DFT results

PbSi2Ge (Cm, no. 8) by DFT-PBEsol -> atomic volume 25.0 Å3/atom
CdSrBa2S4 (P2/m, no. 10) by MS-B86bl -> atomic volume 29.0 Å3/atom
Al2CuTi (P4/mmm, no. 123) by PET-OMAD-S (machine-learned potential) -> atomic volume 14.3 Å3/atom
Au2KRbSeS (Amm2, no. 38) by DFT-PBEsol -> atomic volume 29.5 Å3/atom
Ba2SeTe (P4/mmm) by DFT (LDA) -> atomic volume 37.6 Å3/atom
PbAuNaTe2 (P2/c, no. 13) by optB88-vdW -> atomic volume 33.5 Å3/atom
vacancy-ordered double perovskite cesium platinum iodide by DFT-r2SCAN -> atomic volume 43.0 Å3/atom [measured: volume 38.59 Å³/atom (diffraction)]
MgZnTe2 (Pmc21), +1.2% biaxial strain in the (100) plane by CHGNet 0.3.0 (machine-learned potential) -> atomic volume 32.1 Å3/atom
Fe2As2O7 (C2/m, no. 12) by DFT-HSE06 (remark: doubtful: it relaxed to a cell whose proportions differ from the given one's by over 8%) -> atomic volume 12.2 Å3/atom
Al3InN3Sb (Pm, no. 6) by DFT-PBEsol -> atomic volume 15.4 Å3/atom
Hg4Cd2Se5S (Cm, no. 8) by DFT-r2SCAN -> atomic volume 28.7 Å3/atom
GaAl7Ca2O14 (P1, no. 1) by DFT-r2SCAN -> atomic volume 12.6 Å3/atom
PbGe8Si3 (P3m1, no. 156) by GFN1-xTB (tight binding) -> atomic volume 25.1 Å3/atom
Al2ZnZr (P4/mmm, no. 123) by DFT-PBEsol -> atomic volume 16.4 Å3/atom
Al3In4Sb4As3 (R3m, no. 160) by MACE-MPA-0 (machine-learned potential) -> atomic volume 30.4 Å3/atom
barium orthogermanate (Ba2GeO4) (I4/mmm, no. 139) by rigid-ion Morse (force field) -> atomic volume 14.6 Å3/atom
Ti2NbPt (Fm-3m) by DFT-HSE06 -> atomic volume 15.7 Å3/atom
NiSi2 (P4/mmm) by DFT-r2SCAN -> atomic volume 13.0 Å3/atom [measured: NiSi2 (Fm-3m): volume 13.17 Å³/atom (diffraction)]
AlTi4C2S (P-6m2, no. 187) by DFT-r2SCAN -> atomic volume 13.2 Å3/atom
InCaICl2 (Cmc21, no. 36) by vdW-DF-cx -> atomic volume 31.3 Å3/atom
zirconium germanate (ZrGeO4) (Cmmm, no. 65), P = 2 GPa by DFT-PBEsol -> atomic volume 11.0 Å3/atom [measured: ZrGeO4 (I41/a) at ambient pressure: volume 10.41 Å³/atom (diffraction)]
BaSrPdAg (Amm2), +2% biaxial strain in the (001) plane by PET-OMat-S (machine-learned potential) -> atomic volume 32.8 Å3/atom
Pb2Ge3C (Cm), at 4 GPa by DFT-HSE06 -> atomic volume 22.5 Å3/atom
C6N6O3 (P63/m, no. 176), P = 4 GPa by MACE-MPA-0+D3(BJ) (machine-learned potential) -> atomic volume 11.6 Å3/atom